Calculated properties

At the PET-OMat-S (machine-learned potential) level, Hf$_5$TiMo$_2$N$_8$ [P2/m] shows a volume of 11.1 Å³/atom.

At the GGA-PBEsol level, Ni$_4$Cu$_3$Zn [I4/mmm] shows a volume of 11.0 Å³/atom.

At the MACE-MPA-0 (machine-learned potential) level, CsNpCuS3 [Cmcm] shows a volume of 27.0 Å³/atom. In the lab, it shows a volume of 25.55 Å³/atom (100 K, diffraction).

According to GGA-PBEsol, NiPdZn$_{10}$ [Imm2] has a volume of 13.3 Å³/atom.

According to HSE, Sc$_6$TeO$_{12}$ [R$\bar{3}$] has a volume of 11.3 Å³/atom.

According to GGA-PBEsol, Pd$_7$InGe$_2$ [I4/mmm] has a volume of 15.9 Å³/atom.

According to r²SCAN, Pt$_3$AgO$_6$ [Cmmm] has a volume of 11.8 Å³/atom.

At the GGA-PBEsol level, Ti$_2$PdGe$_2$ [P4/mbm] shows a volume of 15.4 Å³/atom.

According to r²SCAN, YMnVSi$_2$ [I$\bar{4}$m2] (remark: doubtful) has a volume of 16.8 Å³/atom.

According to rev-vdW-DF2, GeSb$_2$Te$_4$ [C2/m] has a volume of 31.1 Å³/atom.

At the GGA-PBEsol level, Ta$_2$NbW$_3$ [Cmmm] shows a volume of 16.5 Å³/atom.

According to GGA-PBEsol, CdO [I4/m] has a volume of 19.1 Å³/atom. In the lab, CdO (Fm-3m) shows a volume of 12.94 Å³/atom (diffraction).